First-principles data

compound, symmetry, system, experiment, method, result
BiScSe3, P21/m, neutral Se vacancy, -, r2SCAN+rVV10, change of the net moment by a vacancy 0.00 μB
orthorhombic BaZn₂O₃, Immm, -, -, r²SCAN, shear modulus 56 GPa; Young's modulus 146 GPa
TaRu, P4/mmm, -, -, r²SCAN, bulk modulus 270 GPa
orthorhombic BaCrO₄ (barium chromate), Pnma, -, -, "a learned potential, on slabs that it relaxed and DFT didn't", "mean surface energy of the equilibrium shape, from slabs that a learned potential relaxed and DFT didn't 0.49 J/m²; share of the equilibrium shape on its main form of face, from slabs that a learned potential relaxed and DFT didn't 31 %; flatness of the equilibrium shape, from slabs that a learned potential relaxed and DFT didn't 1.05; elongation of the equilibrium shape, from slabs that a learned potential relaxed and DFT didn't 1.04; sphericity of the equilibrium shape, from slabs that a learned potential relaxed and DFT didn't 0.914"
orthorhombic La₅Ge₄, Pnma, -, volume = 28.46 Å³/atom (diffraction), r²SCAN, volume 29.0 Å³/atom
monoclinic VTe₂I₂(110), C2/m, -, -, r2SCAN+D4, surface energy 0.13 J/m2
tetragonal Hf₃Ge(310), P4₂/n, -, -, r²SCAN, surface energy 2.03 J/m2
normal spinel magnesium gallate, -, -, "bulk modulus = 192 GPa (spinel, derived from measured elastic constants)", r²SCAN, bulk modulus 186 GPa